Task: estimate the PBEsol+D3(BJ) result for Sn2AgCdSr (I-4m2).
Answer: theoretical band gap 0.00 eV

Q: What does HSE give for In2Cu3Ni (P-3m1) (+2.4% biaxial strain parallel to (10-10))?
A: The theoretical band gap is 0.00 eV.

Task: estimate the HSE result for Sn3O4 (P2_1/c) (uniaxial strain ε = +2% along [001]).
Answer: theoretical band gap 2.45 eV
When Sn3O4 (P21/c) is measured, the band gap is 2.61 eV (nanostructure, diffuse reflectance).

Task: estimate the HSE result for W2SiGe3 (Amm2).
Answer: theoretical band gap 0.00 eV